Computed values

MgNi3S4 in No. 215 | r2SCAN+rVV10 | heat of formation: -0.44 eV per atom
scheelite-type hafnium silicate in No. 88 | HSE06+BSE | binding energy Eb of the lowest-energy direct exciton: 0.872 eV | first bright exciton energy EX: 5.995 eV | BSE refractive index at 589 nm: 2.053
Zr3S4Te2 in No. 156 | HSE06+D3(BJ) | heat of formation: -1.58 eV per atom
Mg4NbPN6 in No. 8 | PET-OMAD-S (machine-learned potential) | lowest Γ-point phonon frequency excluding acoustic modes (imaginary reported as negative): 173.4 1/cm
Hg3Sb2I2 in No. 2 | r2SCAN+D3(BJ) (remark: without LO-TO splitting) | ω_max(Γ): 180 1/cm
potassium tetrachloroplatinate in No. 123 | HSEsol | theoretical direct band gap: 3.345 eV
Ta3N5 in Cmcm | PBEsol | cell volume per atom: 12.7 Å3/atom; vs experiment: volume = 12.73 Å³/atom (diffraction)
In3GaS4 in No. 63 | r²SCAN | cell volume per atom: 25.9 Å3/atom
GeSi7 in Cmm2 | revM06 | theoretical direct band gap: 2.002 eV
BrF5 in Cmc21 | r2SCAN+D3(BJ) | lattice constant a: 6.359 Å | unit-cell parameter b: 7.143 Å | unit cell dimension c: 7.831 Å | ρ_calc: 3.266 g cm⁻³ | nearest-neighbor distance averaged over all atoms: 1.769 Å | shortest F nearest-neighbour distance: 1.717 Å; vs experiment: density = 3.09 g/cm³ (212 K)
BaSrTiTe4 in No. 11 | AM05 | theoretical Eg: 1.10 eV
TaAu in No. 123, using the TaPt cell parameters | PBEsol (remark: without LO-TO splitting) | ω_max(Γ): 184 1/cm
CaSnN2 in No. 122 | r²SCAN | ρ_calc: 4.914 g cm⁻³ | nearest-neighbor distance averaged over all atoms: 2.155 Å | lattice constant a: 5.647 Å | unit cell dimension c: 7.917 Å | average Ca-site bond length (4 nearest neighbors): 2.403 Å
MgScPt in No. 63 | mBEEF (remark: doubtful: it includes the strain energy of another functional's geometry) | heat of formation: -0.98 eV per atom
LaPtGe3 in No. 107, -1.5% [001] uniaxial strain | HSE12s | N(E) within ~0.2 eV of EF: 0.214 states/eV per atom | E_strain: 2.014 meV atom⁻¹ | tension-positive uniaxial stress: -2.104 GPa
Au2Ag2Al in No. 139, using the Pd2Ag2Al cell parameters | r²SCAN | phonon-limited in-plane resistivity ρab at 300 K: 3.782 μΩ·cm | e-ph resistivity at 300 K (I ∥ c): 4.797 μΩ·cm | electron-phonon interaction constant lambda: 0.232 | mean free path le of conduction electrons at 300 K: 25.74 nm
Na2NiBr5 in No. 107 | PBEsol | ρ_calc: 3.815 g cm⁻³ | nearest-neighbor distance averaged over all atoms: 2.574 Å | lattice constant a: 7.402 Å | unit cell dimension c: 8.010 Å | average Na-site bond length (10 nearest neighbors): 3.396 Å
MoCo in No. 123, using the MoIr cell parameters | r²SCAN | nearest-neighbor distance averaged over all atoms: 2.749 Å | average Co-site bond length (12 nearest neighbors): 2.752 Å
ScTeH in No. 187 | MS2 | me*: 0.34 m_0
Ag2HgGaF6 in No. 12 | PET-MAD-S 1.6 (machine-learned potential) (remark: without LO-TO splitting) | ω_max(Γ): 535 1/cm
Ir2CuGa in No. 225 | r²SCAN | heat of formation: -0.16 eV per atom
InGa3P2Bi2 in No. 6 | PET-OMat-S (machine-learned potential) | cell volume per atom: 27.9 Å3/atom
Hf3Zr2S6Se4 in No. 156, pressurized to 0.5 GPa | HISS | theoretical Eg: 1.17 eV
Si6CSn5 in C2 | PET-OMAD-S (machine-learned potential) | GH: 35.34 GPa | aggregate Young's modulus Y (VRH): 90.92 GPa | highest phonon frequency at q = 0 for the cell used in the calculation: 637.9 1/cm | VRH Poisson's ratio: 0.286 | longitudinal wave speed cL in a polycrystal: 5.034 km s⁻¹ | speed of sound (shear waves, polycrystal): 2.754 km s⁻¹
In2AlGaAs2Sb2 in No. 6, using the In2AlGaP2Sb2 cell parameters | PET-OMat-S (machine-learned potential) (remark: without LO-TO splitting) | ω_max(Γ): 337 1/cm
Zn5S2SeTe2 in No. 160, +1% [1-100] uniaxial strain | HSE06 | lowest Γ-point phonon frequency excluding acoustic modes (imaginary reported as negative): 34.92 1/cm
TaNb2Mo2Rh in No. 107, pressurized to 8 GPa | PBEsol | N(E) within ~0.4 eV of EF: 0.677 states/eV per atom
NiSnSb in F-43m | PBEsol | heat of formation: -0.15 eV per atom
Sc2Ni4BCSi2 in Amm2 | PBEsol | Debye temperature from elastic constants: 574.0 K
BaIrNiAg in No. 160 | PBEsol | heat of formation: 0.07 eV per atom
Cu3SbTe4 in No. 121 | HSE06 | theoretical Eg: 0.00 eV
niobium gallium carbide in No. 160 | PBEsol+DMFT | largest paramagnetic-state d-shell local moment at long times: 0.074 Bohr magnetons | largest instantaneous d-shell magnetic moment: 1.693 Bohr magnetons | quasiparticle mass enhancement: 1.077